Calculated properties

tetragonal Ba₄BiAsSb₂O₁₂ (I4/mmm), uniaxial strain ε = -1% along [001]
functional: PET-MAD-S 1.6 (machine-learned potential)
average volume per atom: 14.8 A^3/atom

In2S3 (R-3m), -1.5% biaxial strain in the (0001) plane
functional: r²SCAN+rVV10
strain energy per atom: 5.102 meV/atom
average in-plane stress (tensile positive): -2.417 GPa

wurtzite ZnO (P63mc)
functional: PBE+D3(BJ)
E_f: -1.45 eV per atom
expt.: formation enthalpy = -348 kJ/mol (zincite, 298 K)

InGa4AlN6 (P3m1)
functional: GGA-PBEsol
average volume per atom: 11.9 A^3/atom

orthorhombic ordered Sn₀.₁Ge₀.₉ (Imm2)
functional: DFT-LDA
E_f: 0.02 eV per atom

rhombohedral Bi₂SSeTe (R3m)
functional: PBE+D3(BJ)
ρ_calc: 7.542 g/cm3
average nearest-neighbour interatomic distance: 2.893 angstrom
lattice parameter along the a axis: 4.186 angstrom
length of lattice vector c: 28.58 angstrom

AlBN2 (Cm)
functional: r2SCAN meta-GGA
average volume per atom: 8.7 A^3/atom

tetragonal BiAlO₃ (P4mm)
functional: GGA-PBE
remark: doubtful: it includes the strain energy of another functional's geometry
E_f: -1.93 eV per atom

Ge3Si (P63mc), +4.5% shear strain between [0001] and [1-100]
functional: Tersoff (force field)
remark: without LO-TO splitting
top zone-centre optical mode: 436 1/cm

cubic Lu₃Sb₅O₁₂ (I-43m)
functional: MACE-MPA-0 (machine-learned potential)
E_f: -2.42 eV per atom

zinc-blende indium phosphide (F-43m)
functional: HSE06 hybrid DFT
calculated smallest direct gap: 1.231 eV
expt.: band gap = 1.35 eV (cubic (-43m))

monoclinic CuCo₂AlO₄ (C2/m), (001) biaxial strain, ε = +0.75%
functional: PET-OMAD-S (machine-learned potential)
strain energy per atom: 1.266 meV/atom
average in-plane stress (tensile positive): 2.708 GPa

rhombohedral PbZnSnS₄ (R3m), same cell size and shape as PbZnGeS₄
functional: DFT-LDA
calculated VBM–CBM gap: 0.00 eV

Ta2VC3 (C2/c), +2.25% shear strain between [100] and [010]
functional: GGA-PBE
density of states N(E) averaged over approximately EF ± 0.4 eV: 0.436 states/eV per atom

CuPt-ordered In2PAs (R3m)
functional: r²SCAN+D3(BJ)
average volume per atom: 26.6 A^3/atom

orthorhombic MgNb₂O₆ (magnesium niobate) (Cmmm)
functional: DFT-LDA
remark: doubtful: it includes the strain energy of another functional's geometry
energy relative to the ordered P-421m structure: 25.91 meV/atom

tetragonal NdSb (neodymium antimonide) (I4/mmm)
functional: r2SCAN meta-GGA
largest single-site spin moment (m_max): 2.804 μ_B
expt.: NdSb (phase not stated): ordered moment = 2.99 μB (for Nd, 4.2 K)

tetragonal FeMn₂Ni₃ (P4mm)
functional: vdW-DF
magnetic moment per atom: 0.92 μB per atom

LiBiHf2O6 (P4/mmm)
functional: GGA-PBE
effective mass of electrons: 0.45 m₀

rhombohedral SbBN₂ (R3m), (0001) biaxial strain, ε = -1.6%
functional: PET-OMAD-S (machine-learned potential)
strain energy per atom: 9.364 meV/atom
average in-plane stress (tensile positive): -9.095 GPa

tetragonal LaCu₂Si₂ (I4/mmm)
functional: GGA-PBEsol
density of states N(E) averaged over approximately EF ± 0.2 eV: 0.279 states/eV per atom
Drude ħω_p (rms average over x, y and z): 4.951 eV
basal-plane Drude plasma energy ħω_p: 4.958 eV
intraband plasma frequency ωp (E ∥ c): 4.937 eV
orientationally averaged ρλ figure of merit: 15.39 10⁻¹⁶ Ω m²
ρ0λ within the basal plane: 15.92 10⁻¹⁶ Ω m²

hexagonal HfMoN₂ (P-6m2)
functional: PET-OMat-S (machine-learned potential)
E_f: -0.96 eV per atom

orthorhombic ordered Sn₁.₅Ge₀.₅Pb (Imm2)
functional: PET-MAD-S 1.6 (machine-learned potential)
bulk modulus B: 40 GPa

trigonal Ag₂ZnSnH₈ (P3m1)
functional: PET-MAD-S 1.6 (machine-learned potential)
E_f: 0.49 eV per atom

Mn2FePdNi12 (Pmmm)
functional: PW91
density of states N(E) averaged over approximately EF ± 0.4 eV: 1.128 states/eV per atom
DOS spin polarization near EF: -25.00 %
largest single-site spin moment (m_max): 3.095 μ_B

monoclinic Ag₆GeCrS₈ (Pm)
functional: GGA-PBEsol
E_f: -0.23 eV per atom

trigonal PtS₂ (platinum disulfide) (P-3m1), (0001) biaxial strain, ε = +2%
functional: GFN1-xTB (tight binding)
average volume per atom: 16.4 A^3/atom
expt.: unstrained PtS2 (P-3m1): volume = 18.26 Å³/atom (diffraction)

tetragonal Nb₂MnB₂ (P4/mbm), ferromagnetic (100) planes stacked antiferromagnetically
functional: GGA-PBEsol
magnetic moment per atom: 0.00 μB per atom

CoNi2Cu2 (R3m)
functional: SevenNet-l3i5 (machine-learned potential)
E_f: 0.02 eV per atom

TaNbGa6 (P4/mmm), +3% biaxial strain in the (001) plane
functional: GGA-PBEsol
average volume per atom: 16.2 A^3/atom

tetragonal Sr₂ZnN₂ (I4/mmm), (001) biaxial strain, ε = +2%
functional: GGA-PBE
average volume per atom: 20.0 A^3/atom
expt.: unstrained Sr2ZnN2 (I4/mmm): volume = 19.24 Å³/atom (diffraction)

potarite (PdHg) (P4/mmm), (001) biaxial strain, ε = +4.5%
functional: WC
calculated VBM–CBM gap: 0.00 eV